Calculated properties

At the r2SCAN+SOC level, Zr4C3P (R-3m, no. 166) shows a computed band gap of 0.0 eV. When Xe (solid) is measured, the band gap is 9.3 eV (solid, at zero pressure). According to PBEsol0, Xe (Fm-3m, no. 225) (at 4 GPa) has a computed band gap of 8.1 eV. According to HSE12s, C2N2S3 (Pnma, no. 62) (at 8 GPa) has a computed band gap of 3.2 eV. When unstrained WO3 (P21/c) is measured, the band gap is 2.7 eV. According to DD-RSH-CAM+SOC, monoclinic WO3 (P21/c) (+0.5% biaxial strain in the (010) plane) has a computed band gap of 3.3 eV. According to optB88-vdW, YAu (Cmcm, no. 63) has a computed band gap of 0.0 eV. Measurements on PbSnO3 (Fd-3m) find a band gap of 2.8 eV (powder, UV-vis diffuse reflectance). At the rev-vdW-DF2 level, PbSnO3 (R-3c, no. 167) shows a computed band gap of 1.6 eV. At the HSE06 level, Co2Cu7 (P-31m, no. 162) shows a computed band gap of 0.0 eV. At the LDA level, AgInTeS (I212121) (remark: doubtful: the gap is so narrow that the bands may be crossed or inverted) shows a computed band gap of 0.1 eV. At the HSE06 level, Ba2AgPd3Zn4 (C222, no. 21) shows a computed band gap of 0.0 eV. According to HSE06, K2TiBr4I2 (C2/m, no. 12) has a computed band gap of 2.4 eV. According to SG4, Ag7Al (Fm-3m, no. 225) has a computed band gap of 0.0 eV. According to mBJ, RbCrSe2O8 (P-3, no. 147) (on the lattice of RbCrS2O8) has a computed band gap of 4.0 eV. At the LAK level, HfWSe4 (P2/m) shows a computed band gap of 0.0 eV. According to PBEsol+DMFT, Co21Ga2B6 (Fm-3m) has a computed band gap of 0.0 eV. At the evGW0@r2SCAN level, ordered Ge1.5Si1.5N4 (R3, no. 146) (-0.75% biaxial strain in the (0001) plane) shows a computed band gap of 5.2 eV. In the lab, NaBiS2 (alloy, Fm-3m) shows a band gap of 1.4 eV (nanostructure, optical absorption). According to HSE06@PBE, NaBiS2 (I4_1/amd, no. 141) has a computed band gap of 1.2 eV. At the LMBJ level, NaBa2Sr2B3N6 (Fmmm, no. 69) shows a computed band gap of 3.5 eV. According to vdW-DF2, PdRu6Sn4 (P3m1) (at 9 GPa) has a computed band gap of 0.0 eV. At the HSE06 level, FrRb2VTe4 (I-42m, no. 121) (on the lattice of FrRb2TaTe4) shows a computed band gap of 1.6 eV. According to DD-r2SCANH, C2Cl4N3P (Cmcm, no. 63) (-1% uniaxial strain along [001]) has a computed band gap of 6.9 eV. In the lab, CuGa0.5Fe0.5O2 (alloy, delafossite, R-3m) shows an optical gap of 3.4 eV (film, direct). According to HSE06, Cu2GaFeO4 (P-6m2, no. 187) (+0.75% shear strain between [1-100] and [0001]) has a computed band gap of 1.8 eV. According to PBEsol, Ta4AuC2Sb (P-6m2, no. 187) (on the lattice of Ta4AuC2As) has a computed band gap of 0.0 eV. According to HSE06, Y2Sc2BiS3 (Cmmm, no. 65) has a computed band gap of 0.0 eV. At the LDA level, HfFeBC (P4/nmm) (+4.5% biaxial strain in the (001) plane) (remark: not the ground state) shows a computed band gap of 0.0 eV. According to r2SCAN+D3(BJ), C6H6Se4 (P21) has a computed band gap of 0.9 eV. At the HISS level, C16H8Br2P2O2 (P2_1/c, no. 14) (remark: doubtful: the cells may differ in a second way, such as a distortion that only some of them made, so their differences needn't come from the stated change) shows a computed band gap of 1.7 eV. At the DD-r2SCANH level, C14H8Se2 (P21/c) (at 1.5 GPa) shows a computed band gap of 4.0 eV. At the r²SCAN level, ordered Sn0.75Si0.25 (Imm2, no. 44) (at 0.5 GPa) shows a computed band gap of 0.0 eV. At the r²SCAN level, CoPt2Ni9 (P-3m1, no. 164) (-0.5% biaxial strain in the (0001) plane) shows a computed band gap of 0.0 eV. According to HSE06+D3, beta-acetonitrile (C2H3N) (Cmc21) (+4.5% uniaxial strain along [010], other dimensions held) has a computed band gap of 8.2 eV. At the r²SCAN level, CoNiSi4 (Pmmn) shows a computed band gap of 0.0 eV. Measurements on AgInSe2 (chalcopyrite, I-42d) find a band gap of 1.24 eV. According to DD-r2SCANH, AgInSe2 (P4_2/m, no. 84) has a computed band gap of 4.0 eV.